DFT-HSE06 run on ordered Mg0.25Zn0.75O (R-3m), at 2 GPa finished: theoretical minimum vertical band gap = 3.477 eV; vs expt.: Mg0.25Zn0.75O (alloy, P63mc): band gap = 3.83 eV (film, optical absorption)
WC run on ordered Ba0.5Sr0.5Te (P4/mmm) finished: theoretical minimum vertical band gap = 1.604 eV
HISS run on Ga2Te3 (I41md), -0.75% biaxial strain in the (001) plane finished: theoretical minimum vertical band gap = 2.024 eV
HSEsol+SOC run on ordered Ba0.5Ca0.5As (P-6m2), +1% uniaxial strain along [1-100] finished: theoretical minimum vertical band gap = 1.080 eV, E_strained − E_unstrained = 0.606 meV per atom, σ (uniaxial, tension positive) = 0.635 GPa
DFT-PBEsol run on KCuSe (P63/mmc) finished: theoretical minimum vertical band gap = 0.211 eV
M06-2X run on PtPdSe4 (P21/c) finished: theoretical minimum vertical band gap = 3.918 eV
DFT-r2SCAN run on KYO2 (P63/mmc) finished: theoretical minimum vertical band gap = 4.856 eV
revTPSS run on LaLuS3 (Cmcm) finished: theoretical minimum vertical band gap = 1.224 eV
B3LYP run on CuMn2InS4 (I-42m) finished: theoretical minimum vertical band gap = 2.594 eV, shear modulus (VRH average) = 23.34 GPa, Hill-averaged Young's modulus = 61.55 GPa, max. atomic spin moment ms = 4.397 μB, Poisson's ratio (Voigt–Reuss–Hill average) = 0.319, polycrystalline longitudinal sound velocity = 4.800 km/s
DFT-r2SCAN run on CdZn2Te3 (Cc), +1.5% biaxial strain in the (001) plane finished: theoretical minimum vertical band gap = 1.341 eV
PBE0-1/3 run on ordered Hf0.2Zr0.8Se2 (P-3m1), +1% uniaxial strain along [11-20] finished: theoretical minimum vertical band gap = 2.857 eV
HISS run on CaGeO3 perovskite (Pnma), +1% uniaxial strain along [001], other dimensions held finished: theoretical minimum vertical band gap = 4.745 eV
DFT-HSE06 run on ordered Na0.5Li0.5ScTe2 (I-4) finished: theoretical minimum vertical band gap = 2.996 eV
DFT-HSE06 run on Ga5Al2SbAs6 (R3m) finished: theoretical minimum vertical band gap = 0.574 eV
LAK run on K2TlVSe4 (I-42m), +2% uniaxial strain along [001], other dimensions held finished: theoretical minimum vertical band gap = 1.621 eV
DFT (LDA) run on Rb2NaAgTiSe4 (C222) finished: theoretical minimum vertical band gap = 1.236 eV
DFT-PBEsol run on SrCO3 (Imm2) finished: theoretical minimum vertical band gap = 4.871 eV
RS-DDH run on ordered Rb2S0.5Se0.5 (R-3m) finished: theoretical minimum vertical band gap = 3.892 eV
WC run on Ba2ScBiO6 (R-3), -2% biaxial strain in the (0001) plane (remark: doubtful: the cell's symmetry or starting geometry may have kept it from a lower structure) finished: theoretical minimum vertical band gap = 2.202 eV
DFT-HSE06 run on Mg4Zn3O7 (I4/mmm) finished: theoretical minimum vertical band gap = 4.550 eV
DFT-HSE06 run on RbScCdBr6 (P312) finished: theoretical minimum vertical band gap = 4.293 eV
PBE0-1/3 run on NaSrP (R-3m) finished: theoretical minimum vertical band gap = 2.662 eV
DFT-HSE06 run on ordered CdS0.2Se0.8 (R3m) finished: theoretical minimum vertical band gap = 1.511 eV
DFT-HSE06 run on HgBe4S5 (I-4m2), -3% uniaxial strain along [110], other dimensions held finished: theoretical minimum vertical band gap = 3.079 eV
DFT-HSE06 run on InGaAlAs3 (P3m1), -1.5% uniaxial strain along [0001] finished: theoretical minimum vertical band gap = 1.083 eV
r²SCAN+D3(BJ)-ATM run on ZrSn2S3Se3 (P3m1), +1% biaxial strain in the (0001) plane finished: theoretical minimum vertical band gap = 1.265 eV
DFT (LDA) run on 2H-WTe2 (P63/mmc), +0.8% uniaxial strain along [0001] finished: theoretical minimum vertical band gap = 1.107 eV
B1WC run on AgSbSe (Pnma) (remark: doubtful: the gap is so narrow that the bands may be crossed or inverted) finished: theoretical minimum vertical band gap = 0.139 eV
r²SCANh run on Ga3Al2N5 (I-4m2), at 4 GPa finished: theoretical minimum vertical band gap = 3.821 eV; vs expt.: Al0.4Ga0.6N (alloy, wurtzite, P63mc): band gap = 4.22 eV (film, 295 K, optical transmission)
mBJ run on zinc-blende InSb (F-43m), +2.4% uniaxial strain along [001], other dimensions held (remark: doubtful: the gap is so narrow that the bands may be crossed or inverted) finished: theoretical minimum vertical band gap = 0.117 eV; vs expt.: unstrained InSb (zincblende, F-43m): band gap = 0.18 eV (298 K)
DFT-HSE06 run on ordered Cd0.25Zn0.75Se0.5Te0.5 (R3m), +2.25% uniaxial strain along [11-20], other dimensions held finished: theoretical minimum vertical band gap = 0.844 eV, E_strained − E_unstrained = 3.415 meV per atom, σ (uniaxial, tension positive) = 1.732 GPa
HISS run on SiCl3 (R-3) finished: theoretical minimum vertical band gap = 7.190 eV